Simulation summary

* ordered Sr₀.₅Ca₁.₅PbSnPo₃Te [No. 69], start: HSE06: G₀W₀@HSE06 with spin-orbit coupling G0W0 class margin 0.39 eV, E_inv (G0W0, negative for inverted bands) -0.39 eV, lasting inversion energy from one-shot GW -0.39 eV
* Y₂Mn₂Te₅ [No. 147]: r2SCAN+rVV10 cell volume per atom 32.6 Å³ per atom
* CuBeO2 [P42/mmc]: r2SCAN+U EFM − E_min (minimum over collinear and non-collinear orders) 11 meV per magnetic atom
* Er₃Ni₄Ge₄(015) [No. 71], no spin: DFT (r2SCAN) surface energy σ 1.45 J m⁻²
* AgPt₂S₃ [No. 164]: DFT (r2SCAN) cell volume per atom 18.8 Å³ per atom
* Cs₂Ag₃HfF₁₂ [No. 5]: DFT (r2SCAN) theoretical band gap Eg 0.88 eV
* Fe₃Co₂Rh₃ [No. 166]: DFT (r2SCAN) maximum on-site magnetic moment 3.33 μ_B, net magnetization 1.87 T, spin polarization ratio at the Fermi energy (absolute value) 70 %, energy of the lowest non-ferromagnetic order relative to the ferromagnetic state 111 meV per magnetic atom
* Li₂Ba₄ScOsO₆F₆ [No. 139]: hybrid DFT (HSE06) theoretical band gap Eg 2.72 eV
* NiP [Cmc21], (100) surface, no spin: DFT (r2SCAN) work function 5.12 eV
* Bi2MnTe4 [R-3m]: r2SCAN+rVV10 compression modulus 33 GPa
* LaMnHfO₅ [No. 4]: r2SCAN+U maximum on-site magnetic moment 3.33 μ_B, net magnetization 0.00 T, energy of the lowest non-ferromagnetic order relative to the ferromagnetic state -2 meV per magnetic atom
* Ga3AlO6 [P21/m]: DFT (r2SCAN) formation energy -2.39 eV/atom
* Cs2S2 [Immm]: r2SCAN+rVV10 net spin moment 0.00 μB/atom
* MgSi2O5 [Pmmn]: hybrid DFT (HSE06) cell volume per atom 9.0 Å³ per atom
* LiMgAs [No. 216]: an optimally tuned hybrid (PBE-based) optimally tuned αSR 31.6 %, quadratic spread of the Wannier function used to tune the functional 3.05 Å²
* SrCO3 [P62]: DFT (r2SCAN) cell volume per atom 19.7 Å³ per atom; vs measured: SrCO3 (Pnma): volume 12.76 Å³/atom (diffraction)
* Be2InSi2N5 [R-3m]: DFT (r2SCAN) formation energy -0.72 eV/atom
* CrSnF7 [P-1]: r2SCAN+U+rVV10 (remark: the magnetic order is undecided) maximum on-site magnetic moment 2.39 μ_B, net magnetization 0.33 T, energy of the lowest non-ferromagnetic order relative to the ferromagnetic state 0.0 meV per magnetic atom
* Mn2Ni [Pnma]: DFT (r2SCAN) cell volume per atom 12.9 Å³ per atom
* Li₂GaMoO₄ [No. 13]: r2SCAN+U theoretical band gap Eg 3.19 eV
* GaZrO4 [P21/c]: DFT (r2SCAN) cell volume per atom 11.9 Å³ per atom
* In2MoO3 [P1]: DFT (r2SCAN) volumetric mass density 6.79 g/cc, energy relative to competing phases 36 meV/atom, energy of cohesion 4.70 eV/atom, electronic DOS g(EF) 0.16 per eV per atom
* Mn6RuSn [Fm-3m]: DFT (r2SCAN) volumetric mass density 7.52 g/cc, energy of cohesion 3.64 eV/atom, electronic DOS g(EF) 0.467 per eV per atom
* SrAlSbO₄ [No. 129]: DFT (r2SCAN) theoretical band gap Eg 2.13 eV
* SnS₂(0001) [No. 194]: r2SCAN+rVV10 surface energy σ 0.15 J m⁻²
* SrNi₂(PO₄)₂ [No. 148]: r2SCAN+U compression modulus 83 GPa
* zinc blende CdS: DFT (r2SCAN) compression modulus 61 GPa; vs measured: CdS (P63mc): bulk modulus 62 GPa
* Cs₃Sb₂Br₉ [No. 164]: r2SCAN+rVV10 volumetric mass density 4.41 g/cc, energy relative to competing phases -34 meV/atom, energy of cohesion 2.87 eV/atom
* Ca₂NiH₆ [No. 139]: DFT (r2SCAN) theoretical band gap Eg 0.00 eV
* SrCo₂O₄ [No. 59], no spin: r2SCAN+U cell volume per atom 11.5 Å³ per atom
* LiZnTiF7 [R3]: DFT (r2SCAN) volumetric mass density 2.37 g/cc, energy relative to competing phases 84 meV/atom, energy of cohesion 4.59 eV/atom
* BaCoInO₄ [No. 173]: r2SCAN+U volumetric mass density 5.18 g/cc, energy relative to competing phases 139 meV/atom